SnSi₃O₈ (Immm); revTPSS; calculated direct band gap: 3.909 eV
Al6PAs4Sb (Pmm2), on the lattice of Ga6PAs4Sb; GGA-PBEsol; calculated direct band gap: 0.913 eV
TeO₃ (Pnnm); r2SCAN+D3(BJ)+SOC; calculated direct band gap: 1.534 eV
AlB₂N₃ (I4̄m2); DFT-LDA; calculated direct band gap: 3.565 eV
HfAuAl (F4̄3m); PBEsol0; calculated direct band gap: 1.765 eV
Li₂SnGeSe₃S (Cm), ε_biax = -1.6% in the (100) plane; HSE; calculated direct band gap: 2.440 eV
HgSc₂Se₂Te₂ (C2); r2SCAN+rVV10; calculated direct band gap: 1.612 eV
BaZrAs₂O₈ (P3̄); GGA-PBEsol; calculated direct band gap: 3.994 eV
Ag₂SnF₆ (P3̄1m); DD-r2SCANH; calculated direct band gap: 5.826 eV
AlBN2 (R3m), +0.75% shear strain between [1-100] and [0001]; DFT-LDA; calculated direct band gap: 3.752 eV
BeCd₄Se₅ (I4̄); optB88-vdW; calculated direct band gap: 0.882 eV
SrLuCuS₃ (Cmcm); HSE; calculated direct band gap: 2.518 eV
BeZnGeTe4 (I-4); r2SCAN0; calculated direct band gap: 2.247 eV
CaAl₂S₄ (R3̄m), [11̄00]–[0001] shear strain: +3%; HSE06+D3; calculated direct band gap: 2.777 eV; total energy per atom referenced to zero strain: 0.661 meV per atom; shear component of the stress tensor: 0.324 GPa [expt.: CaAl2S4 (Fddd): optical gap = 4.83 eV (at 13 K, by optical absorption, on a single crystal)]
CsK5Bi2 (P3m1); r²SCAN; calculated direct band gap: 0.437 eV
Cu₂HgSnSTe₃ (Cm), at 4.5 gigapascals; HSE (remark: doubtful); calculated direct band gap: 0.631 eV